DFT results

## hexagonal TiCuZn (P6_3/mmc, No. 194)
r2SCAN meta-GGA results
density: 7.047 g/cc
average nearest-neighbor distance: 2.523 Å
lattice parameter a: 4.289 Å
c: 5.231 Å
mean distance between the copper site and the 14 closest atoms: 2.876 Å

## monoclinic Cu4AgIn (C2/m, No. 12), on the lattice of Au4AgIn
HSE06 hybrid DFT results
remark: without LO-TO splitting
highest-frequency Γ mode without LO–TO splitting: 115 cm⁻¹

## orthorhombic ScPdCu2Ni2 (Imm2, No. 44)
HSE06 hybrid DFT results
atomic volume: 13.2 Å³/atom

## Ca3Sn2PbTe6 (C2/m), +1% biaxial strain in the (001) plane, other dimensions held
HSE06 hybrid DFT results
calculated E_gap: 0.80 eV

## orthorhombic KLi2Bi (Pmmn, No. 59)
PBEsol+SOC results
bulk modulus: 15 GPa

## monoclinic ordered In0.75Ga0.25Se0.75S0.25 (Cm, No. 8), at 6 GPa
rVV10 results
remark: without LO-TO splitting
highest-frequency Γ mode without LO–TO splitting: 295 cm⁻¹

## monoclinic OsTlOCl4 (C2/m, No. 12)
DFT-LDA results
calculated E_gap: 0.00 eV

## PtAgBi2 (P-3m1)
HSE06 hybrid DFT results
atomic volume: 24.5 Å³/atom

## trigonal VTiSiC3 (P3m1, No. 156), at 3 GPa
HSE06 hybrid DFT results
frequency of the lowest Γ-point optical mode (negative values denote imaginary frequencies): 110.1 cm⁻¹

## tetragonal Zn3MoN4 (I-42m, No. 121)
PET-OMat-S (machine-learned potential) results
remark: without LO-TO splitting
highest-frequency Γ mode without LO–TO splitting: 813 cm⁻¹

## trigonal InCdBiBr6 (P312, No. 149)
rev-vdW-DF2 results
effective mass of electrons: 0.85 m_e

## cubic Cu3PTe4 (P-43m, No. 215)
HSE06 hybrid DFT results
remark: doubtful: it includes the strain energy of another functional's geometry
ΔEf: -0.06 eV/atom

## orthorhombic YScN2 (Pmmn, No. 59), +1.5% biaxial strain in the (001) plane, other dimensions held
optB88-vdW results
remark: doubtful: the gap is so narrow that the bands may be crossed or inverted
calculated minimum direct band gap: 0.116 eV

## tetragonal RuCo3Al4 (P4/mmm, No. 123)
r2SCAN meta-GGA results
atomic volume: 11.8 Å³/atom

## tetragonal Y2AuO2 (I4/mmm, No. 139)
r²SCAN+D3(BJ) results
ΔEf: -2.88 eV/atom

## tetragonal SiNbC2 (I4_1/amd, No. 141)
BEEF-vdW results
atomic volume: 10.1 Å³/atom

## tetragonal AlB2N2P (I-4m2, No. 119), -1.5% uniaxial strain along [001]
r2SCAN meta-GGA results
lattice parameter a: 2.992 Å
c: 12.44 Å
density: 3.207 g/cc
average nearest-neighbor distance: 1.771 Å
shortest center-to-vertex distance in the B coordination polyhedron: 1.719 Å
longest B–X distance (X = first-shell neighbor): 1.901 Å

## rhombohedral CdSn4S2Se3 (R3m, No. 160)
r2SCAN meta-GGA results
ΔEf: -0.38 eV/atom

## trigonal RhNiCu (P3m1, No. 156)
WC results
net spin moment: 0.36 μ_B/atom

## WMo2Re (P4/mmm)
PBEsol+DMFT results
maximum long-time d-shell magnetic moment in the paramagnetic phase: 0.067 μ_B
highest instantaneous on-site magnetic moment of the d electrons: 1.722 μ_B
quasiparticle mass renormalisation: 1.054

## 4H-SiC, +1% biaxial strain in the (10-10) plane
GFN1-xTB (tight binding) results
atomic volume: 11.5 Å³/atom
measured: unstrained SiC (27-layer polytype, R3m): volume = 10.34 Å³/atom (diffraction)

## NbMo3 (P4/mmm)
DFT-LDA results
atomic volume: 15.5 Å³/atom

## Li2InGaS4 (I-4), at 8 GPa
r2SCAN meta-GGA results
frequency of the lowest Γ-point optical mode (negative values denote imaginary frequencies): 87.07 cm⁻¹
mean electronic dielectric constant ε∞: 4.820
directionally averaged long-wavelength refractive index: 2.196
birefringence (ne − no): 0.042

## orthorhombic Mn2AlSi (Immm, No. 71)
HSE06 hybrid DFT results
remark: doubtful: it relaxed to a cell whose proportions differ from the given one's by over 8%
calculated E_gap: 0.00 eV